DFT results

1. β-NiAs2, (0 1 0) slab, 11.5 Å film: DFT (PBE) work function 4.7 eV
2. FeNi3B4 (space group Amm2), (0 1 0) slab, 5.7 Å film: DFT (r2SCAN) (remark: doubtful) work function 4.9 eV
3. half-Heusler ScPdSb (space group F-43m), (1 1 0) slab, 6.7 Å film: BLYP (remark: doubtful) work function 3.7 eV
4. NbSe2 (space group R-3m), isolated sheet, 2 layers: PBE+D3(BJ) work function 5.0 eV; vs experiment: NbSe2 (P63/mmc): work function = 5.9 eV
5. moncheite (PtTe2), (11-20) slab, 10.1 Å film: DFT (PBE) work function 4.8 eV; vs experiment: PtTe2 (1T, P-3m1): work function = 4.65 eV (single crystal, (001) face, ultraviolet photoelectron spectroscopy)
6. MoCrAl (space group I4mm), (110) surface, 6.6 Å film: PW91 (remark: doubtful) work function 4.6 eV
7. HfTaNb2N4 (space group P3m1), (11-20) slab, 4.5 Å film: DFT (r2SCAN) work function 4.0 eV
8. Ag3In (space group C2/m), (100) surface, 15.1 Å film: DFT (PBE) work function 4.2 eV
9. ε-TaN (space group P-62m), (10-10) slab, 15.0 Å film: optB88-vdW work function 3.7 eV; vs experiment: TaN (phase not stated): work function = 4.3 eV (film, approximate, gate metal)
10. WMoS2Te2, vanadium at the molybdenum position in a sheet, under +2.4% of biaxial strain in its plane, 25% V: optB86b-vdW work function 5.2 eV
11. NiSi (space group Pmmn), (001) surface, 9.4 Å film: PW91 work function 4.2 eV; vs experiment: NiSi (Pnma): work function = 4.7 eV
12. Pt2GeSi (space group Pmma), (1 0 0) slab, 7.5 Å film: WC work function 5.0 eV
13. OsRuB4 (space group Pmm2), (1 1 0) slab, 12.2 Å film: DFT (r2SCAN) work function 5.4 eV
14. AuTlSe2 (space group I-4m2), (1 0 0) slab, 5.5 Å film: DFT (r2SCAN) (remark: doubtful: the cells may differ in a second way, such as a distortion that only some of them made, so their differences needn't come from the stated change) work function 5.0 eV
15. InGaSe2, Zn substituting for In in a sheet, 1 in 9: DFT (LDA) (remark: doubtful) work function 5.9 eV
16. Ru2PtNi (space group C2/m), (0 1 0) slab, 8.1 Å film: r2SCAN+rVV10 work function 4.9 eV
17. NbMoS3Se (space group Cm), sheet, 1 layer: PBE+D3(BJ) (remark: doubtful) work function 5.9 eV
18. TiSeTe, sheet: DFT (PBEsol) work function 5.2 eV
19. HfTiSi2, slab cut parallel to the (100) plane, about 7 Å thick (on the ordered crystal's own axes): DFT (LDA) work function 4.0 eV
20. Ti3NbAl2C2 (space group P3m1), (11-20) slab, 7.7 Å film: DFT (r2SCAN) work function 3.3 eV
21. SnSb2Te4, Bi substituting for Sn in a sheet, under +1% of biaxial strain in its plane, 1 in 4: DFT (PBEsol) work function 4.1 eV
22. RhCo (space group R-3m), (10-10) slab, 4.6 Å film: DFT (PBE) work function 4.7 eV
23. SrScSi4 (space group I-4m2), (1 0 0) slab, 4.2 Å film: DFT (LDA) work function 3.4 eV
24. NaMoO2 (space group R-3m), (11-20) slab, 4.2 Å film: RPBE work function 1.9 eV
25. CoFe (space group Pm-3m), (110) surface, 3.9 Å film: revPBE work function 3.4 eV
26. hexagonal Mn3Ga, (0001) slab, 4.2 Å film: DFT (PBE) (remark: doubtful) work function 4.8 eV
27. GaP, slab cut parallel to the (0001) plane, about 13 Å thick, with Al for the outermost Ga: revPBE work function 4.3 eV
28. SnGe (space group P-6m2), (0001) slab, 7.2 Å film, hydrogen-capped: DFT (PBEsol) work function 4.5 eV
29. Ni2InSb (space group Pmn21), (1 0 0) slab, 5.8 Å film: DFT (LDA) work function 4.7 eV
30. TiNbGe2 (space group Cmmm), (0 1 0) slab, 9.4 Å film: DFT (PBE) work function 3.5 eV
31. Lu2Pd2Pb (space group P4/mbm), (1 0 0) slab, 3.8 Å film: DFT (PBEsol) work function 3.7 eV
32. Rh, (1 1 1) slab, 10.9 Å film: DFT (PBEsol) work function 5.3 eV; vs experiment: work function = 5.6 eV ((111) face)